According to PBE+D3(BJ), ZrSnSe4 (P2/m) has an a-axis lattice constant of 5.963 Å, a unit cell dimension b of 3.767 Å, a unit-cell parameter c of 6.692 Å, a mass density of 5.812 g/cm3, an average distance from each atom to its closest neighbor of 2.694 Å and a lattice angle β of the conventional cell of 92.21 deg.
At the PBEsol level, wurtzite CdSe (P63mc) shows an a-axis lattice constant of 4.308 Å and a unit-cell parameter c of 7.031 Å. Experiment gives CdSe (P63mc) a = 4.301, c = 7.015 Å (wurtzite, powder, 300 K, x-ray pair distribution function refinement).